Calculated properties

DFT-PBEsol gives Li (Im-3m) (at 1 GPa) a cell volume per atom of 19.0 Å³/atom. Measurements on Li (Im-3m) at ambient pressure find a volume of 21.63 Å³/atom (293 K, diffraction).
DFT-PBEsol gives orthorhombic AlIn2ScN4 (Cmmm) an arithmetic mean of the Voigt and Reuss shear moduli of 117.0 GPa, a VRH-averaged elastic modulus E of 294.4 GPa, a Poisson's ratio (Voigt–Reuss–Hill average) of 0.258, a longitudinal wave velocity of the polycrystalline aggregate of 7.380 km s⁻¹ and a polycrystalline transverse sound velocity of 4.214 km s⁻¹.
DFT-r2SCAN predicts that cubic rubidium (Im-3m) has a cell volume per atom of 95.0 Å³/atom. Experiment gives it a volume of 87.10 Å³/atom (5 K, diffraction).
DFT-PBEsol predicts that breithauptite (NiSb) (P63/mmc) has a compression modulus of 129 GPa.